Pb4SSe2Te [Pmm2], -3% biaxial strain in the (001) plane; GFN1-xTB (tight binding) (remark: doubtful: it relaxed to a cell whose proportions differ from the given one's by over 8%); mean atomic volume 27.9 Å³ per atom
SnSiGe2 [R3m]; vdW-DF2 (remark: doubtful); electronic DOS in a window of about ±0.2 eV centered on the Fermi energy 0.098 states/eV per atom
monoclinic RuNiGeSi [Pm, #6]; PBEsol; ρ 8.193 g/cm3; average distance from each atom to its closest neighbor 2.353 angstrom; a 5.630 angstrom; lattice constant b 3.066 angstrom; lattice parameter c 6.116 angstrom; lattice angle β of the conventional cell 90.07 degrees
hexagonal PdNi intermetallic [P-6m2, #187]; SCAN; electronic DOS in a window of about ±0.2 eV centered on the Fermi energy 1.111 states/eV per atom; Fermi-surface average of v_F 2.819 10⁵ m/s; spin polarisation of the electronic states near the Fermi level -76.25 %; max. atomic spin moment m_s 0.994 Bohr magnetons
monoclinic Nb2Mo2CN3 [P2/m, #10], under uniaxial strain of +1% in the [010] direction; SevenNet-0 (machine-learned potential); mean atomic volume 10.8 Å³ per atom
trigonal lead tin iodide Pb2SnI6 [P-3m1, #164], +3% (0001) biaxial strain; r2SCAN+rVV10; energy difference ΔE with respect to the unstrained lattice 6.514 meV/atom; mean in-plane stress σ_∥ (positive = tensile) 0.806 GPa
orthorhombic zirconium titanium germanide ZrTiGe2 [Pmma, #51]; PET-OMat-S (machine-learned potential); heat of formation -0.53 eV/atom
hexagonal sodium lithium selenide Na5LiSe6 [P-62m, #189], +1.6% [001] uniaxial strain, lateral dimensions fixed; PBEsol; average distance from each atom to its closest neighbor 2.711 angstrom; shortest bond length from Na to its first coordination sphere 2.962 angstrom; d_max from Na to its first coordination shell 3.109 angstrom
triclinic W2NCl8 [P-1, #2], -1% (001) biaxial strain; rev-vdW-DF2; d_max from Cl to its first coordination shell 2.650 angstrom; relative change in the (001) interplanar spacing 0.316 %
stannite copper zinc tin sulphide; PBEsol; mean atomic volume 19.5 Å³ per atom [experimental value: Cu2ZnSnS4 (I-4): volume 20.02 Å³/atom (293 K, diffraction)]
trigonal ScGe2SbSe5 [P3m1, #156]; LDA; m_e* 0.60 mₑ
orthorhombic Li3FeN2 (lithium nitridoferrate(III)) [Ibam, #72], 8 GPa; PBE; electronic DOS in a window of about ±0.4 eV centered on the Fermi energy 0.345 states/eV per atom; spin polarisation of the electronic states near the Fermi level -35.21 %; max. atomic spin moment m_s 0.644 Bohr magnetons
cubic BaSrYTaO6 [F-43m, #216]; SevenNet-l3i5 (machine-learned potential); heat of formation -3.13 eV/atom
YInGa2Al2As6 [Cm]; PBEsol; mean atomic volume 25.2 Å³ per atom
zinc-blende gallium monophosphide, using the AlP cell parameters; PBE; computed band gap 1.52 eV [experimental value: unstrained GaP (F-43m): band gap 2.26 eV (approximate)]
orthorhombic CoNiGeSi [Pmn21, #31], using the NiPtGeSi cell parameters; PBEsol; electronic DOS in a window of about ±0.2 eV centered on the Fermi energy 0.453 states/eV per atom
rhombohedral Al2TeSe [R3m, #160]; LDA; harmonic average of the effective mass of holes over crystal directions 0.301 mₑ; G_H 18.75 GPa; Hill Young's modulus E_H 47.00 GPa; C11 86.33 GPa; C12 23.28 GPa
nickel palladium bromide NiPd5Br2, atomically thin sheet; PBEsol; average distance from each atom to its closest neighbor 2.639 angstrom; out-of-plane distance between the outermost atoms 7.215 angstrom; a 3.872 angstrom; mean bond length between the Ni site and its 12 nearest neighbours 2.685 angstrom
Sb3Al4P4As3 [R3m]; PBE+D3(BJ) (remark: doubtful: it includes the strain energy of another functional's geometry); heat of formation -0.12 eV/atom
rhombohedral GeSiCSn [R3m, #160], -1% (0001) biaxial strain; PET-OMat-S (machine-learned potential); mean atomic volume 18.7 Å³ per atom
TaSbO5 [Cmcm]; PBEsol; heat of formation -1.89 eV/atom
cubic gold arsenide Au3As [Pm-3m, #221]; PET-OMAD-S (machine-learned potential); longitudinal wave velocity of the polycrystalline aggregate 2.941 km s⁻¹; polycrystalline transverse sound velocity 0.628 km s⁻¹; Debye temperature (elastic) 82.46 K
tetragonal magnesium lanthanum yttrium oxide MgLaYO4 [I4mm, #107]; PBEsol (remark: doubtful); harmonic average of the effective mass of holes over crystal directions 1.562 mₑ
Sc2AlP3 [P-6m2], at 5 GPa; PBEsol; mean atomic volume 17.0 Å³ per atom
cubic gold cadmium antimonide AuCdSb [F-43m, #216], under uniaxial strain of +1.2% in the [001] direction; PBE; computed band gap 0.00 eV
monoclinic Sb4S3Te3 [C2/m, #12], -1% (001) biaxial strain; r2SCAN+D3(BJ); energy difference ΔE with respect to the unstrained lattice 1.154 meV/atom; mean in-plane stress σ_∥ (positive = tensile) -0.643 GPa
La3Fe7Si2 [P63/mmc]; PBE; max. atomic spin moment m_s 2.270 Bohr magnetons
PbBr2 (plumbous bromide), atomically thin sheet; PBEsol; CBM depth below vacuum 4.27 eV
ZrTi3Si4 [P21/m], +0.75% uniaxial strain along [010]; PET-MAD-S 1.6 (machine-learned potential); energy difference ΔE with respect to the unstrained lattice 0.577 meV/atom; uniaxial tensile stress (negative in compression) 1.496 GPa
tetragonal CaZrO3 (calcium zirconium trioxide) [P4mm, #99], using the PbZrO3 cell parameters; PBE; computed band gap 3.17 eV
monoclinic Ge2SiN4 [Cc, #9], 4 GPa; PBE; m_e* 0.32 mₑ
In2PAs [F-43m]; GFN1-xTB (tight binding); longitudinal wave velocity of the polycrystalline aggregate 4.044 km s⁻¹; polycrystalline transverse sound velocity 1.875 km s⁻¹; Debye temperature (elastic) 209.0 K